AgGaTe2 in I-42d / AM05 / cell volume per atom 30.1 Å³ per atom; vs experimental value: volume 29.51 Å³/atom (diffraction)
tetragonal lithium orthothiostannate in I-42m, #121 / WC / C13 14.81 GPa / C33 14.45 GPa / C44 7.94 GPa / Poisson's ratio ν_H in the Hill approximation 0.285 / polycrystalline longitudinal elastic wave velocity v_l 3.669 km/s / polycrystalline shear wave velocity 2.012 km/s
SrCuO2 in Cmmm, on the lattice of SrAgO2 / DFT-PBEsol / electronic density of states near the Fermi level (within about 0.2 eV) 0.623 states/eV per atom
triclinic MgGa2S2Se2 in P1, #1 / LC-ωPBE / cell volume per atom 23.3 Å³ per atom
monoclinic Pb6S2SeTe3 in C2/m, #12 / LAK / median optical transition energy E_med 2.766 eV
cubic RuIr3 in Pm-3m, #221 / PET-OMat-S (machine-learned potential) / G_Hill 217.9 GPa / Hill Young's modulus E_H 534.5 GPa / C11 546.7 GPa / C12 214.9 GPa / C44 261.5 GPa / Poisson's ratio ν_H in the Hill approximation 0.226
C10H4Sb2S2 in P21/c / rVV10 / electronic density of states near the Fermi level (within about 0.4 eV) 0.097 states/eV per atom
orthorhombic SrCa2Cr3Ni3P6 in F222, #22 / DFT (LDA) / electronic density of states near the Fermi level (within about 0.4 eV) 0.651 states/eV per atom
rhombohedral BaIn2SnO6 in R-3, #148 / DFT-PBEsol / effective mass of electrons 0.34 m_e
monoclinic Ca2LaNbO6 in C2/m, #12 / DFT-HSE06 / cell volume per atom 14.2 Å³ per atom
tetragonal NiCo3 in P4/mmm, #123 / vdW-DF2 / calculated energy band gap 0.00 eV
triclinic calcium disulfate in P-1, #2 / AM05 (remark: doubtful: it includes the strain energy of another functional's geometry) / enthalpy of formation -1.74 eV per atom
tetragonal CoVAl in I4mm, #107 / revTPSS / cell volume per atom 12.1 Å³ per atom
triclinic C12H12Cl12 in P-1, #2 / rVV10 / hole effective mass (harmonic mean over directions) 3.619 m_e
tetragonal Zr4MoGa3 in I4/mcm, #140, at 8 GPa / DFT-HSE06 / calculated energy band gap 0.00 eV
In7AlSb8 in Amm2, -1% uniaxial strain along [010] / PET-OMat-S (machine-learned potential) / strain energy per atom 0.537 meV per atom / uniaxial stress (tension positive) -0.481 GPa
hexagonal Ta2CoAl3 in P63/mmc, #194 / DFT-PBEsol / enthalpy of formation -0.42 eV per atom
tetragonal Ba6Bi3Se2 in I4/mmm, #139 / DFT-r2SCAN / density 5.189 g/cc / mean nearest-neighbour distance 3.224 angstrom / lattice parameter a 6.131 angstrom / lattice constant c 27.39 angstrom / average Se-site bond length (5 nearest neighbors) 3.087 angstrom
tetragonal Ta3Si in I-4, #82 / PET-MAD-S 1.6 (machine-learned potential) / cell volume per atom 16.8 Å³ per atom
tetragonal Mn5CoZn4 in P4/mmm, #123 / PET-OMat-S (machine-learned potential) (remark: doubtful: it relaxed to a cell whose proportions differ from the given one's by over 8%) / cell volume per atom 13.4 Å³ per atom
orthorhombic barium metatitanate in Amm2, #38, +5.4% shear strain between [001] and [010] / DFT-HSE06 / mean nearest-neighbour distance 2.049 angstrom / shortest Ti–X distance (X in the first shell) 1.797 angstrom / first-shell Ti bond distance (max.) 2.365 angstrom
CdI2-type titanium(IV) telluride, +1% uniaxial strain along [11-20] / rVV10 / electronic density of states near the Fermi level (within about 0.2 eV) 0.523 states/eV per atom / Fermi-surface average of v_F 3.663 10⁵ m/s / strain energy per atom 0.548 meV per atom / uniaxial stress (tension positive) 0.622 GPa
Ni2AgIn4 in R-3m / DFT-r2SCAN / enthalpy of formation -0.08 eV per atom
orthorhombic Sn2GeSi5 in Amm2, #38 / DFT-PBEsol / G_Hill 45.09 GPa / Hill Young's modulus E_H 112.1 GPa / Poisson's ratio ν_H in the Hill approximation 0.243 / estimated Vickers hardness (empirical correlation) 6.808 GPa / polycrystalline longitudinal elastic wave velocity v_l 5.790 km/s
rock-salt nickelous oxide, spins ferromagnetic / DFT-PBEsol / cell volume per atom 8.7 Å³ per atom; vs experimental value: NiO (Fm-3m): volume 9.08 Å³/atom (diffraction)
orthorhombic Ga2Al3N5 in Imm2, #44, +2.25% shear strain between [001] and [100] / mBJ / effective mass of electrons 0.30 m_e
CsPdO6Br in P312, on the lattice of CsPdO6I / DFT (LDA) / calculated energy band gap 1.12 eV
tetragonal ScHfIn in P4/nmm, #129 / MACE-MPA-0 (machine-learned potential) / cell volume per atom 23.8 Å³ per atom
rhombohedral HgBe4Se2Te3 in R3m, #160 / DFT-r2SCAN (remark: doubtful) / effective mass of electrons 0.49 m_e
triclinic C10Br22 in P-1, #2, -1.6% biaxial strain in the (100) plane / HSE06+D3(BJ) / calculated energy band gap 0.00 eV
hexagonal LaAu3Al2 in P6/mmm, #191 / DFT-HSE06 / enthalpy of formation -0.66 eV per atom
monoclinic C10H6O6 in C2/c, #15, at 3 GPa / r2SCAN+D3(BJ) / first-shell O bond distance (max.) 1.366 angstrom / relative change in volume ΔV/V_0 -12.42 %